Simulation summary

MoK2O4 (space group Fd-3m, no. 227) by hybrid DFT (HSE06) → net magnetization 0.0 μB per atom
PtCsO3 (space group P63/mmc, no. 194) by vdW-DF3-opt2 → theoretical band gap 0.0 eV
RuNaO2 (space group C2/m, no. 12) by DFT (r2SCAN) → formation energy per atom -1.3 eV per atom
Mn2CrO6 (space group P1) by r2SCAN+U → density 4.86 g/cm³, energy above the convex hull of competing phases 26 meV atom⁻¹
KOH·4H2O (space group Cm, no. 8) by r2SCAN+rVV10 → mean atomic volume 8 Å³ per atom [expt.: KH9O5 (P21/c): volume 9.34 Å³/atom (diffraction)]
ZnGdKS3 (space group Cmcm, no. 63) by DFT-PBE → density 3.83 g/cm³, energy above the convex hull of competing phases 21 meV atom⁻¹, crystal binding energy relative to isolated atoms 3.99 eV per atom
Ni2Co5V (space group Pmmm, no. 47) by DFT (r2SCAN) → max. atomic moment 2.00 μ_B, saturation magnetic polarisation Js 1.29 T, spin polarization ratio at the Fermi energy (absolute value) 49 %, energy change from FM to the most stable non-FM ordering 5 meV per magnetic atom
Pb2TiTcO6 (space group Pnc2) by r2SCAN+U → net magnetization 0.0 μB per atom
Bi4Cd3K2 (space group Cmce, no. 64) by DFT (r2SCAN) → formation energy per atom -0.2 eV per atom
CuCa3O2F4 (space group P4/mmm, no. 123) by r2SCAN linear response → energy width of the spin-wave dispersion from a linear-response (LR) calculation 567 meV, paramagnetic Curie temperature θp from linear-response theory -335 K, magnon velocity from linear response 151.1 km s⁻¹
Li10Ir4Ga5 (space group R-3m) by DFT (r2SCAN) → formation energy per atom -0.4 eV per atom
MnCo2Ge (space group Fm-3m, no. 225) by DFT-PBE → net magnetization 1.2 μB per atom [expt.: saturation moment per atom 1.232 μB]
BiMnO3 (space group Pnma) by DFT-PBE → net magnetization 0.0 μB per atom [expt.: BiMnO3 (perovskite): saturation moment per atom 0.72 μB]
ErSi (space group Cmcm, no. 63) by DFT-PBE → formation energy per atom -0.8 eV per atom
Pb2MnLu6 (space group P-62m, no. 189) by DFT (r2SCAN) → density 10.57 g/cm³, crystal binding energy relative to isolated atoms 4.23 eV per atom, electronic DOS g(EF) 0.519 per eV per atom
Al3GaNb2Zr3 (space group Cmcm, no. 63) by DFT (r2SCAN) → theoretical band gap 0.0 eV
InCe (space group Pm-3m, no. 221) by DFT (r2SCAN) → max. atomic moment 0.92 μ_B, saturation magnetic polarisation Js 0.19 T, spin polarization ratio at the Fermi energy (absolute value) 21 %, energy change from FM to the most stable non-FM ordering 1 meV per magnetic atom
Ba3SiO4Te (space group P3m1, no. 156) by DFT-PBE → net magnetization 0.0 μB per atom
Ta2Zn2Ba4O11 (space group I4/mmm, no. 139) by DFT (r2SCAN) → density 7.46 g/cm³, energy above the convex hull of competing phases 35 meV atom⁻¹, crystal binding energy relative to isolated atoms 5.96 eV per atom
Ba3AsI3 (space group Pmmm, no. 47) by hybrid DFT (HSE06) → theoretical direct band gap 1.80 eV
AuTlS2 (space group P4/mbm, no. 127) by DFT-PBEsol → formation energy per atom -0.2 eV per atom
CaTa4C5 (space group R-3m) by DFT (r2SCAN) → density 11.48 g/cm³, crystal binding energy relative to isolated atoms 7.73 eV per atom, electronic DOS g(EF) 0.189 per eV per atom
Li6AsTeI (space group Cmcm, no. 63) by hybrid DFT (HSE06) → theoretical band gap 2.6 eV
GdCs3Cl6 (space group P21/c, no. 14) by DFT-PBE → formation energy per atom -2.2 eV per atom
K2BiFeO6 (space group Fm-3m) by DFT (r2SCAN) → mean atomic volume 13 Å³ per atom
Y2Te3 (space group Fddd, no. 70) by DFT-PBE → theoretical band gap 0.6 eV
U2Ba2NaCsO9 (space group P-3m1, no. 164) by DFT (r2SCAN) → mean atomic volume 17 Å³ per atom
MnLaSb2 (space group P4/nmm, no. 129) by DFT (r2SCAN) → shear modulus G 38 GPa, elastic modulus 95 GPa
InCsBr2 (space group Imma, no. 74) by DFT (r2SCAN) → net magnetization 0.0 μB per atom
BaSrIr4Ge4 (space group P4/mmm), no spin by DFT (r2SCAN) → bulk elastic modulus 88 GPa
As2Te3 (space group P1, no. 1) by rev-vdW-DF2 → theoretical band gap 0.0 eV [expt.: As2Te3 (monoclinic, C2/m): band gap 1.0 eV (0 K)]
CoNbTa (space group Fmmm, no. 69) by DFT (r2SCAN) → bulk elastic modulus 223 GPa